Calculated properties

[PBEsol] double perovskite Ca3WO6, +1.5% shear strain between [100] and [010] (remark: without LO-TO splitting): highest optical phonon frequency at Γ = 799 cm-1; vs lab value: unstrained Ca3WO6 (P21/c): highest zone-centre phonon 811 cm⁻¹ (powder, Raman)
[PBEsol] rocksalt BaSe (remark: without LO-TO splitting): highest optical phonon frequency at Γ = 107 cm-1; vs lab value: highest zone-centre phonon 100 cm⁻¹ (infrared reflection TO mode)
[LDA] RbRhO2 (space group R-3m) (remark: without LO-TO splitting): highest optical phonon frequency at Γ = 528 cm-1
[PBEsol] RbNa2As (space group No. 225) (remark: without LO-TO splitting): highest optical phonon frequency at Γ = 150 cm-1
[PBEsol] MoSi2-type Ti2Pd (space group No. 139), -2.25% uniaxial strain along [100], other dimensions held (remark: without LO-TO splitting): highest optical phonon frequency at Γ = 327 cm-1
[r2SCAN] Ti4TaV3Mn2 (space group Amm2), +1% uniaxial strain along [100] (remark: without LO-TO splitting): highest optical phonon frequency at Γ = 318 cm-1
[PBEsol] CdHgSeTe (space group No. 6) (remark: without LO-TO splitting): highest optical phonon frequency at Γ = 172 cm-1
[rVV10] cotunnite-type SnCl2 (space group Pnma) (remark: without LO-TO splitting): highest optical phonon frequency at Γ = 231 cm-1
[PBEsol] WNi2 (space group No. 71) (remark: without LO-TO splitting): highest optical phonon frequency at Γ = 268 cm-1
[PBEsol] AuNi2Zn (space group No. 119) (remark: without LO-TO splitting): highest optical phonon frequency at Γ = 235 cm-1
[HSE12s] TaGe (space group I41md) (remark: without LO-TO splitting): highest optical phonon frequency at Γ = 264 cm-1
[PBEsol] GaInAsBi (space group P3m1), on the lattice of GaInAsSb (remark: without LO-TO splitting): highest optical phonon frequency at Γ = 254 cm-1
[Stillinger-Weber (force field)] Zn6S5Te (space group Cm), +1% uniaxial strain along [010] (remark: without LO-TO splitting): highest optical phonon frequency at Γ = 455 cm-1
[MACE-MPA-0 (machine-learned potential)] SrMg2H6 (space group P4/mmm), at 12 GPa (remark: without LO-TO splitting): highest optical phonon frequency at Γ = 2219 cm-1
[SevenNet-0+D3(BJ) (machine-learned potential)] SrZnB2O5 (space group No. 5) (remark: without LO-TO splitting): highest optical phonon frequency at Γ = 1317 cm-1
[r2SCAN] dolomite CaMgC2O6 (space group R-3), +1.5% uniaxial strain along [0001] (remark: without LO-TO splitting): highest optical phonon frequency at Γ = 1452 cm-1; vs lab value: unstrained CaMgC2O6 (R-3): highest zone-centre phonon 1441 cm⁻¹ (295 K, Raman)
[PBEsol+D3(BJ)] CSe2 (space group No. 64), at 1.5 GPa (remark: doubtful: it relaxed to a cell whose proportions differ from the given one's by over 8%; without LO-TO splitting): highest optical phonon frequency at Γ = 1231 cm-1
[r2SCAN] CdHg2Te3 (space group No. 36) (remark: without LO-TO splitting): highest optical phonon frequency at Γ = 146 cm-1
[PBEsol] monoclinic HfO2, +1% uniaxial strain along [001] (remark: without LO-TO splitting): highest optical phonon frequency at Γ = 769 cm-1; vs lab value: unstrained HfO2 (P21/c): highest zone-centre phonon 773 cm⁻¹ (Raman scattering)
[PBEsol] Cu2O (space group No. 224), +1% biaxial strain in the (110) plane (remark: without LO-TO splitting): highest optical phonon frequency at Γ = 653 cm-1; vs lab value: unstrained Cu2O (Pn-3m): highest zone-centre phonon 79 meV (Γ4- (Γ15-) mode)
[r2SCAN] LiLuNiSn (space group No. 216) (remark: without LO-TO splitting): highest optical phonon frequency at Γ = 383 cm-1
[PET-OMAD-S+D3(BJ) (machine-learned potential)] CdTiSeO6 (space group No. 149), on the lattice of CdTiTeO6 (remark: without LO-TO splitting): highest optical phonon frequency at Γ = 636 cm-1
[GFN1-xTB (tight binding)] SiGe (space group No. 156) (remark: without LO-TO splitting): highest optical phonon frequency at Γ = 333 cm-1; vs lab value: Si0.5Ge0.5 (diamond-type random alloy, Fd-3m): highest zone-centre phonon 490 cm⁻¹ (film, 300 K, Raman scattering)
[PBEsol] CsLi2TeCl (space group No. 107) (remark: without LO-TO splitting): highest optical phonon frequency at Γ = 379 cm-1